Calculated properties

Formula, Symmetry, Case, experiment, Method, Calculated direct band gap [eV]
orthorhombic GeSi₂, No. 44, "(010)-oriented surface, 11.7 Å film with H-terminated surfaces", -, LDA, 0.853
wurtzite CdTe, -, "(11-20)-oriented surface, 11.5 Å thick layer", "CdTe (wurtzite, P63mc): band gap 1.53 eV (nanostructure, micro-photoluminescence)", r²SCAN, 1.927